DFT results

Measurements on unstrained Pd (Fm-3m) find a volume of 14.71 Å³/atom (diffraction). When dhcp Pd (+1.6% axial strain in the [11-20] direction) is calculated with HSE12s, the average volume per atom is 15 Å3/atom.
We ran DFT (LDA) on Al2Ga2N3As (P3m1, no. 156) and found that its enthalpy of formation is -0.7 eV per atom.
We ran SCAN on rutile-type SiO2 (-1% axial strain in the [100] direction) and found that its strain energy is 0.923 meV per atom and its uniaxial stress (tension positive) is -3.545 GPa.
When Sr2Ag6AlGa3 (P-6m2, no. 187) is calculated with DFT (LDA) (remark: doubtful: it includes the strain energy of another functional's geometry), the enthalpy of formation is -0.3 eV per atom.